- α-cristobalite SiO2 in P41212: HSE06@PBE calculated smallest direct gap 7.558 eV; vs expt.: SiO2 (P42/mnm): optical gap 8.75 eV (single crystal, 290 K, optical absorption threshold)
- zincblende aluminium phosphide in F4̄3m, cubic, (110) surface plane, 7.8 Å thick: GGA-PBE electron affinity 4.32 eV
- rhombohedral BiAlO3 in R3c: GGA-PBEsol formation energy -2.05 eV per atom
- S in P3221, Sb substituting for S, 1 in 27: GGA-PBEsol net spin moment of the cell 1 μB, largest spin moment on one atom 0.303 μB
- Al₂CuIr in Cmme, orthorhombic, (110) surface plane, 4.3 Å thick: PBE+rVV10L work function 4.75 eV
- zinc-blende ZnSe in F-43m, (110) surface, 10.0 Å film: GGA-PBE ionization energy 5.64 eV; vs expt.: ionisation energy 6.82 eV ((110) face)
- AlIn₂PAs₂ in Cm, monoclinic, (010) surface plane, 4.1 Å thick: HSE06@PBE ionization energy 5.76 eV
- TiHf₄S₂Se₈ in P3m1, trigonal: GGA-PBE density of states within about 0.4 eV of the Fermi level 0.121 states/eV per atom
- C54 titanium disilicide, (001) surface plane, 12.8 Å thick: PET-OMat-S (machine-learned potential) surface energy 1.71 J/m²
- B11 AgTi in P4/nmm, tetragonal, substitutional In on the Ag site (In_Ag), doped with 6.25% indium: GGA-PBEsol density of states within about 0.4 eV of the Fermi level 0.579 states/eV per atom
- Sn₃S₅Se, substitutional I on the S site (I_S) (site 1 of 2) in a sheet, doped with 5% iodine: GGA-PBE height between the outermost atoms 3.760 Å, mean distance from the doped site to its 3 nearest neighbours 3.118 Å, change in area per atom 1.285 %
- Ni₅Pd in P2/m, monoclinic: MACE-MPA-0 (machine-learned potential) (remark: without LO-TO splitting) highest zone-center phonon 275 cm⁻¹
- SbVSe₄ in Imma, orthorhombic, (110) surface plane, 10.3 Å thick: GGA-PBEsol mean distance to the nearest neighbour 2.451 Å, distance between the film's outermost nuclei 8.167 Å, shortest distance between two atoms 2.313 Å
- ZrHfSe₂Te₂ in P2/m, monoclinic, sheet, layer number N = 1: rev-vdW-DF2 work function 5.10 eV
- cubic double perovskite OsCaBa₂O₆, (110) surface plane, 6.0 Å thick: GGA-PBE surface energy 0.86 J/m²
- NbTaCN in R3̄m, rhombohedral: PET-OMAD-S (machine-learned potential) volume 10.8 Å³ per atom
- W₁₂PS₁₁Se₁₂, sheet: GGA-PBE (remark: doubtful) electron affinity 4.89 eV
- HgCdSTe in P3m1, trigonal: Stillinger-Weber (force field) volume 29.0 Å³ per atom
- InSc₃La₄O₁₂ in P1̄, triclinic: GGA-PBEsol volume 13.3 Å³ per atom
- Sn₂Si₄C₅Ge in Cm, monoclinic: GGA-PBEsol volume 13.4 Å³ per atom
- antifluorite Rb2Te in Fm-3m, neutral Rb vacancy, 24-atom cell: PBE+D3(BJ) calculated widest gap near the Fermi level 2.006 eV, calculated gap between filled and empty levels 0.000 eV; vs expt.: undoped Rb2Te (phase not stated): band gap 3.3 eV
- NiCoGeSi in Pmc2₁, orthorhombic, (010) surface plane, 11.6 Å thick: GGA-PBE density of states within about 0.2 eV of the Fermi level 0.377 states/eV per atom
- gallium(II) selenide, substitutional Hg on the Ga site (Hg_Ga) in a sheet, -1% in-plane biaxial strain, 12.5% Hg doping: HSEsol calculated gap between filled and empty levels 0.000 eV
- HfZrV2H8 in R-3m: GGA-PBE volume 7.8 Å³ per atom
- SnCuO₂ in P4mm, tetragonal, sheet, number of layers: 2: PBE+D3(BJ) mean distance to the nearest neighbour 2.027 Å, height between the outermost atoms 5.873 Å, mean spacing of the layers 4.326 Å
- Al₃In₂P₄As in Imm2, orthorhombic: GGA-PBEsol (remark: doubtful) electron effective mass 0.33 electron masses
- Pt2Si in P-62m: GGA-PBE density 15.57 g/cm³, mean distance to the nearest neighbour 2.431 Å, lattice constant a 6.530 Å, lattice constant c 3.623 Å, mean distance from Si to its 9 nearest neighbours 2.587 Å; vs expt.: density 16.271 g/cm³ (β, Fe2P type, X-ray density), a = 6.54, c = 3.606 Å (β, Fe2P type)
- VNbO5 in P2/m: PET-OMat-S (machine-learned potential) highest zone-centre vibration of the computed cell 987.5 cm⁻¹
- alpha-Ti in P63/mmc, (11-20) surface, 7.3 Å film: MEAM (force field) surface energy 2.35 J/m²; vs expt.: Ti (P63/mmc): mean surface energy 1.7 J/m²
- LiCuIn4 in I422, (100) surface, 6.7 Å film: MACE-MPA-0 (machine-learned potential) surface energy 0.48 J/m²
- Mo₂WS₆ in Cm, monoclinic, sheet, layer number N = 1: PET-OMat-S (machine-learned potential) (remark: doubtful: it includes the strain energy of another functional's geometry) formation energy -0.88 eV per atom
- ordered Cd₀.₅Hg₀.₅Te in P4̄m2, tetragonal: GGA-PBE highest zone-centre vibration of the computed cell 137.2 cm⁻¹, energy of mixing from HgTe and CdTe in the F-43m structure 3.091 meV/atom